SnO2 (Pmn21) | MACE-MPA-0+D3(BJ) (machine-learned potential) | V/N: 11.5 Å³/atom; vs experimental value: SnO2 (P42/mnm): volume = 11.92 Å³/atom (diffraction)
Bi2STeSe (P2/m) | DFT (LDA) | calculated bandgap: 0.00 eV
Al3ScN4 (R3m), under biaxial strain of +1.5% in the (0001) plane | r2SCAN+D3(BJ)-ATM | energy difference ΔE with respect to the unstrained lattice: 6.628 meV per atom | mean in-plane stress (negative in compression): 6.104 GPa
Ti2BiLiO6 (P4mm) | vdW-DF3-opt1 | hole effective mass (harmonic mean over directions): 0.526 m0
Pd3ZrSi2 (P6/mmm) | DFT-r2SCAN | V/N: 15.9 Å³/atom
SbAu3 (Pmmn) | PET-OMat-S (machine-learned potential) (remark: without LO-TO splitting) | highest optical phonon frequency at Γ: 127 cm⁻¹
CuSbTe (Pnma) | r2SCAN+SOC (remark: doubtful: it includes the strain energy of another functional's geometry) | formation energy from the elements: -0.07 eV/atom
Ni2As (Fm-3m) | DFT-PBEsol | single-crystal elastic constant C44: 63.36 GPa | ħω_p (directional average): 6.265 eV | direction-averaged ρλ: 6.343 10⁻¹⁶ Ω m² | ν (Hill average): 0.418